Computed values

compound	space group	case	measured	method	remark	result
C54 TiSi$_{2}$	Fddd	uniaxial strain ∥ [100]: +2.4%	unstrained TiSi2 (Fddd): volume = 14.14 Å³/atom (diffraction)	LDA	-	volume 13.8 Å³ per atom
yttrium cadmium selenide Y$_{2}$CdSe$_{4}$	P3m1	P3m1 ordered phase, 25% dissimilar pairs	-	PBEsol	-	volume 32.5 Å³ per atom
cadmium manganese selenide CdMnSe$_{2}$	Pm	-	-	mBJ	-	largest single-site spin moment (m$_{max}$) 4.251 Bohr magnetons
GeO$_{2}$	P6$_{3}$22	-	GeO2 (phase not stated): formation enthalpy = -580 kJ/mol, or -2.004 eV/atom (298 K)	PBE	doubtful: it includes the strain energy of another functional's geometry	formation energy from the elements -1.55 eV/atom
Ga3AlAs4	Amm2	at 4 GPa	-	GFN1-xTB (tight binding)	without LO-TO splitting	highest-frequency Γ mode without LO–TO splitting 353 1/cm
W$_{3}$MoGeSi$_{7}$	Pmm2	applied [001]–[010] shear of +2.25%	-	LDA	-	computed energy gap 0.00 eV
HgBe$_{3}$S$_{3}$Se	P3m1	-	-	HSE06	-	computed minimum direct energy gap 2.179 eV
H$_{4}$FeO$_{2}$Cl$_{2}$	C2/m	-	-	PBE	-	largest single-site spin moment (m$_{max}$) 3.568 Bohr magnetons
scandium copper selenide ScCu$_{3}$Se$_{3}$	R-3	external pressure of 15 GPa	-	r²SCAN	-	volume 15.9 Å³ per atom
TiNiSb	F-43m	-	-	SevenNet-0 (machine-learned potential)	-	isotropic aggregate V$_{P}$ 5.195 km/s; aggregate shear-wave velocity V$_{S}$ 2.468 km/s; elastic-constant Debye temperature T$_{D}$ 317.9 K
manganese sulfide MnS	R-3m	[0001] axis strained by +1.6%, remaining dimensions unchanged	-	revPBE+U	-	computed energy gap 2.28 eV
Mg$_{2}$PdZn intermetallic	P4/mmm	uniaxial strain ∥ [110]: -1%	-	r²SCAN	doubtful	average band velocity magnitude at E$_{F}$ 9.929 10⁵ m/s
Fe15Co	Pm-3m	+2% uniaxial strain along [001]	-	PBEsol	-	volume 11.0 Å³ per atom
rubidium chloride RbCl	Pm-3m	biaxial ε$_{∥}$ = -0.5%, (110) plane	-	PBE	-	energy relative to the unstrained structure 0.161 meV atom⁻¹; average of the two in-plane principal stresses (tension taken as positive) -0.162 GPa
Ru$_{2}$Co$_{2}$PdNi$_{3}$ intermetallic	Pmm2	-	-	LDA (VWN)	-	density of states within about 0.2 eV of the Fermi energy 1.693 states/eV per atom; spin polarization near the Fermi level -10.35 %; largest single-site spin moment (m$_{max}$) 1.204 Bohr magnetons
Cu$_{2}$SnBi intermetallic	P-6m2	-	-	PBE	doubtful	average band velocity magnitude at E$_{F}$ 8.421 10⁵ m/s
scandium aluminum nitride Sc$_{5}$AlN$_{6}$	C2/m	biaxial ε$_{∥}$ = -1%, (001) plane	-	SevenNet-l3i5 (machine-learned potential)	-	volume 10.9 Å³ per atom
TaN	P63mc	-	TaN (ε, hexagonal, P-62m): band gap = 0 eV (a metal, no gap)	HSE06+SOC	-	computed energy gap 0.00 eV
Mg$_{2}$ZnSe$_{2}$S	Cmc2$_{1}$	lattice parameters set to Mg$_{2}$CdSe$_{2}$S values	-	HSE06@PBE	-	computed energy gap 3.10 eV
W$_{5}$Mo$_{2}$ intermetallic	I4/mmm	biaxial ε$_{∥}$ = -1.2%, (001) plane	-	PBEsol	-	computed energy gap 0.00 eV
MnCoPtPd	Pmm2	-1.5% uniaxial strain along [100]	-	PET-OMat-S (machine-learned potential)	-	volume 14.0 Å³ per atom
1T-TaSe2	P-3m1	-	-	PBE+D3(BJ)	-	density of states within about 0.2 eV of the Fermi energy 0.487 states/eV per atom; average band velocity magnitude at E$_{F}$ 5.670 10⁵ m/s; G$_{Hill}$ 36.29 GPa; Young's modulus E in the Hill approximation 87.19 GPa; elastic stiffness coefficient c$_{11}$ 149.2 GPa; elastic stiffness coefficient c$_{12}$ 24.55 GPa
SnSiO$_{4}$	Cc	-	-	PBEsol	doubtful: it includes the strain energy of another functional's geometry	formation energy from the elements -1.98 eV/atom
cadmium magnesium zinc telluride Cd$_{2}$MgZnTe$_{4}$	Ama2	-	-	PBE	-	conduction-band effective mass 0.10 m₀
CaCu5-type SrCu5	P6/mmm	-	-	PBEsol	-	density of states within about 0.2 eV of the Fermi energy 0.480 states/eV per atom; intraband plasma frequency ω$_{p}$ (isotropic average) 5.880 eV; intraband plasma frequency ω$_{p}$ (E ∥ ab) 4.970 eV; Drude plasma energy ħω_p along the c axis 7.371 eV; bulk resistivity × MFP, directional mean 10.01 10⁻¹⁶ Ω m²; in-plane ρλ product 12.50 10⁻¹⁶ Ω m²
CsCl-type InTe	-	-	-	PBE	doubtful: it includes the strain energy of another functional's geometry	relative energy vs. the I4/mcm polymorph 199.7 meV atom⁻¹
hcp Mg	P63/mmc	-	a = 3.21, c = 5.21 Å (hcp, 298 K), density = 1746 kg/m³ (293 K)	PBEsol	-	a-axis length 3.186 Å; c lattice constant 5.092 Å; crystal density 1.803 g/cc; average nearest-neighbour interatomic distance 3.141 Å; minimum first-shell coordination distance d$_{min}$ of Mg 3.141 Å; d$_{max}$ from Mg to its first coordination shell 3.186 Å
lead titanium tin oxide Pb$_{3}$Ti$_{2}$SnO$_{9}$	P4mm	+1.5% equibiaxial strain in (001), other strain components zero	-	HSE06	-	computed minimum direct energy gap 3.378 eV
MgO	F-43m	on the lattice of ZnO	unstrained MgO (periclase, Fm-3m): bulk modulus = 162.2 GPa (adiabatic, ultrasonic)	PET-OMat-S+D3(BJ) (machine-learned potential)	-	incompressibility 114 GPa
Ni$_{3}$Cu$_{3}$Sn$_{2}$ intermetallic	Pm	external pressure of 5 GPa	-	PBEsol	-	density of states within about 0.2 eV of the Fermi energy 0.464 states/eV per atom
titanium oxide TiO$_{2}$	P6$_{2}$22	biaxial ε$_{∥}$ = -2%, (10-10) plane	unstrained TiO2 (anatase, I41/amd): hole mass = 0.8 m_e (298 K)	GLLB-SC	doubtful	directionally averaged hole effective mass (harmonic mean) 2.359 m₀
PtPdNi$_{2}$ intermetallic	C2/m	uniaxial strain ∥ [100]: -1%	-	BLYP	-	computed energy gap 0.00 eV